First-principles data

Compound, Symmetry, System, Functional, Remark, Result, measured
rock-salt InN, -, -, LDA, without LO-TO splitting, highest phonon wavenumber at q = 0 (without LO–TO splitting) 287 cm^-1, "InN (F-43m): highest zone-centre phonon = 457 cm⁻¹ (film, Raman scattering)"
Ti3Cr2C2N3, I4mm, -, HSE06, -, net spin moment 0.53 μB per atom, -
PtF4, I41md, -0.75% uniaxial strain along [110], PBEsol, -, theoretical minimum direct band gap 1.358 eV, -
VCl3, R-3, -, r2SCAN+rVV10, -, theoretical bandgap 0.50 eV, "VCl3 (R-3): band gap = 2.08 eV (film, 1 layer, 4.3 K, scanning tunnelling spectroscopy)"
Zr2NiAs2, P63/mmc, -, PET-OMat-S (machine-learned potential), -, ΔHf -0.98 eV/atom, -
Mg2Pb2SnSe5, I4/mmm, -, PBEsol, -, atomic volume 25.2 Å^3/atom, -
C6H8N2O2, P21/c, -, HSE06+D3(BJ), -, theoretical minimum direct band gap 3.370 eV; directionally averaged hole effective mass (harmonic mean) 2.941 m₀, -
CaCoRh4P2, Immm, on the lattice of SrCoRh4P2, PBEsol, -, N(E) within ~0.2 eV of EF 0.627 states/eV per atom, -